Crystal, Symmetry, Theory, Average volume per atom [Å³ per atom], lab value
CsTl(SeH)2, "I4/m, No. 87", r²SCAN+rVV10, 25.4, -
Zr3Fe4Al12, "P63/mmc, No. 194", r²SCAN, 15.0, -
V6O7, "R-3, No. 148", r²SCAN, 10.0, -
Mg3Ni5Pt, "R-3m, No. 166", r²SCAN, 13.5, -
Cs2AgLuCl6, "Fm-3m, No. 225", r²SCAN+rVV10, 29.2, -
Mg2ZnTeS2, Cmc21, r²SCAN, 24.7, -
Ca3(PO4)2, "R-3m, No. 166", HSE, 11.5, volume = 11.42 Å³/atom (diffraction)
AuIn7Ga24O48, "P1, No. 1", HSE, 11.4, -